When SbAs (antimony arsenide) (R3m) is calculated with HSE, the lattice constant a is 4.070 Å and the lattice constant c is 10.815 Å. As measured, SbAs (R3m) has a = 4.066, c = 10.889 Å (single crystal, 295 K, single-crystal X-ray diffraction).
When AlB2-type hafnium diboride (P6/mmm) is calculated with revPBE+D3, the elastic constant C33 is 469 GPa, the elastic constant C44 is 287 GPa and the elastic constant C66 is 288 GPa.
We ran mTASK on BaCuTeF (P4/nmm) (using the r²SCAN-relaxed structure) and found that its calculated band gap is 1.75 eV. In the lab, it shows a band gap of 2.3 eV.
We ran revPBE on A15 Cr3Ga and found that its lattice constant a is 4.617 Å. In experiments on it, a = 4.652 Å.
When CaZnOS (P63mc) is calculated with vdW-DF2, the volume is 18.6 Å³ per atom.
When CuAu-type NbIr is calculated with BLYP, the volume is 16.8 Å³ per atom. In the lab, it shows a volume of 15.68 Å³/atom (diffraction).
We ran r²SCAN on BiSeI (bismuth selenoiodide) (Pnma) and found that its volume is 35.1 Å³ per atom. Experimentally, it has a volume of 32.34 Å³/atom (293 K, diffraction).
When KAl3(SO4)2(OH)6 (R-3m) is calculated with r²SCAN+D3, the volume is 9.2 Å³ per atom. Experiment gives it a volume of 9.32 Å³/atom (diffraction).
We ran vdW-DF3-opt2 on NaAsS2 (P21/c) and found that its formation energy is -0.65 eV per atom.
We ran HSE on chiolite (Na5Al3F14) and found that its formation energy is -3.39 eV per atom. Experimentally, Na5Al3F14 (P4/mnc) has a formation enthalpy of -7581.4 kJ/mol (chiolite, single crystal, 298.15 K, solid-electrolyte emf).
We ran LDA on β-magnesium molybdate and found that its calculated least direct gap is 3.71 eV. In the lab, it shows a band gap of 4.97 eV (single crystal, optical absorption edge).
When orthorhombic samarium orthoaluminate is calculated with revPBE+D3, the bulk modulus is 185 GPa. Measurements on SmAlO3 (Pnma) find a bulk modulus of 198 GPa (perovskite, isotropic aggregate).
When orthorhombic yttrium orthoferrite (Pnma) is calculated with RPBE, the calculated band gap is 0.76 eV. Experiment gives YFeO3 (Pnma) a band gap of 2.6 eV (n-type).
We ran r²SCAN on Be2(BO3)(OH) (Pbca) and found that its calculated band gap is 6.54 eV.
When CsH2PO4 (CDP) (P21/m) is calculated with vdW-DF2, Reuss's bound, as under hydrostatic pressure, the bulk modulus is 22 GPa.
We ran r²SCAN on ZnCr2Se4 (Fd-3m) and found that its cohesive energy is 3.52 eV per atom.